First-principles data

wurtzite InAs, uniaxial strain ε = +1% along [11-20]
functional: r²SCAN+D3(BJ)-ATM+SOC
cell volume per atom: 28 Å3/atom
expt.: unstrained InAs (F-43m): volume 27.79 Å³/atom (diffraction)

Ca2P (space group No. 58)
functional: HSE06
cell volume per atom: 32 Å3/atom

TiWNi2Zn2 (space group P-3m1)
functional: HSE06
cell volume per atom: 13 Å3/atom

Ti3Si4 (space group No. 139)
functional: HSE06
cell volume per atom: 15 Å3/atom

Cs2ZrCl4Br2 (space group No. 12)
functional: r2SCAN
cell volume per atom: 33 Å3/atom

MgBe2HgTe4 (space group No. 111)
functional: HSE06
cell volume per atom: 28 Å3/atom

Zr2Ti2GeSi (space group No. 99), ε_biax = -1% in the (001) plane
functional: OFR2
cell volume per atom: 17 Å3/atom

hexagonal ZnS, uniaxial strain ε = -3% along [1-100]
functional: WC
cell volume per atom: 19 Å3/atom
expt.: unstrained ZnS (P63mc): volume 19.81 Å³/atom (diffraction)

RhPt3Zn4 (space group No. 123)
functional: PET-OMat-S (machine-learned potential)
cell volume per atom: 14 Å3/atom

SrCa3TeS3 (space group No. 38)
functional: r²SCAN+D3(BJ)-ATM
cell volume per atom: 26 Å3/atom

CaPtH4 (space group No. 71)
functional: PBEsol
cell volume per atom: 10 Å3/atom

Ag2ZnTiTe4 (space group No. 82)
functional: N12
cell volume per atom: 30 Å3/atom

CdZrNi2 (space group No. 123)
functional: TPSS
cell volume per atom: 16 Å3/atom

InAl4P3N2 (space group No. 160)
functional: PBEsol
cell volume per atom: 17 Å3/atom

ZrPdAgSn (space group No. 216)
functional: HSE12s
cell volume per atom: 19 Å3/atom

Na2ClBr (space group No. 166)
functional: PBEsol
cell volume per atom: 24 Å3/atom